{"formula": "Cd3ZnS2Se2", "sg": "Pm", "case": "+0.75% uniaxial strain along [010]", "xc": "HSE06@PBE", "computed bandgap energy [eV]": 1.47}
{"formula": "AlN", "xc": "PET-MAD-S 1.6 (machine-learned potential)", "remark": "without LO-TO splitting", "top zone-centre optical mode [1/cm]": 733, "observed": "AlN (F-43m): highest zone-centre phonon 646 cm⁻¹ (film, infrared spectroscopic ellipsometry)"}